At the r2SCAN level, Fe2P-type palladium silicide shows a volume of 14.1 Å3/atom. In experiments on Pd2Si (P-62m), the volume is 13.94 Å³/atom (diffraction). According to SevenNet-0 (machine-learned potential), BiKLi2 in Pmmn has a volume of 29.0 Å3/atom. At the r2SCAN level, CdCo2P2 in I4/mmm shows a volume of 13.2 Å3/atom. According to LDA, Sr4SbAs in P4/mmm has a volume of 34.6 Å3/atom. At the HSE06 level, Ge2Sn in P-3m1 (+1% biaxial strain in the (0001) plane) shows a volume of 27.3 Å3/atom. At the PET-OMat-S (machine-learned potential) level, niobium diphosphide in C2/m (-1% biaxial strain in the (001) plane) shows a volume of 16.1 Å3/atom. At the r2SCAN level, Br5Cs2ITi in I4mm (-1% biaxial strain in the (110) plane) shows a volume of 36.6 Å3/atom. According to r2SCAN, AlGaSb2 in C2/m has a volume of 29.6 Å3/atom. According to MACE-MPA-0+D3(BJ) (machine-learned potential), As2SSe2 in C2/m has a volume of 23.8 Å3/atom. According to PET-OMat-S+D3(BJ) (machine-learned potential), GaAl2N3 in Immm (at 2 GPa) has a volume of 8.6 Å3/atom. According to r2SCAN, RbRhO2 in R-3m has a volume of 13.6 Å3/atom. According to PBEsol, Zr2TeSe6 in C2/m has a volume of 25.6 Å3/atom. At the r2SCAN level, ClLaO3Se in P21/m shows a volume of 23.6 Å3/atom. At the PBEsol level, CdCuSe7Zn5 in R3m shows a volume of 22.7 Å3/atom. According to PBEsol, platinum silicide in Pm-3m has a volume of 14.2 Å3/atom. Experimentally, PtSi (Pnma) has a volume of 14.95 Å³/atom (diffraction). According to SevenNet-l3i5 (machine-learned potential), PSe4Zn2 in I-42m has a volume of 24.6 Å3/atom. At the PBEsol level, As3In4N in P3m1 shows a volume of 24.8 Å3/atom. At the rSCAN level, C5Nb2VW2 in P3m1 shows a volume of 10.6 Å3/atom. According to EAM (force field), AgPtZr4 in P4/mmm has a volume of 21.2 Å3/atom. At the HSE06 level, La2AgMg in Amm2 shows a volume of 29.9 Å3/atom. At the PBEsol level, AuGeLaZn2 in Imm2 shows a volume of 19.4 Å3/atom. According to r2SCAN, Al7Rh in P4/mmm has a volume of 15.1 Å3/atom. According to r2SCAN, Cl6Cs2InLi in P-3m1 has a volume of 29.1 Å3/atom. Experimentally, Cl6Cs2InLi (R-3m) has a volume of 28.02 Å³/atom (diffraction). At the r2SCAN level, CuNbPdRu in Pmmm shows a volume of 14.3 Å3/atom.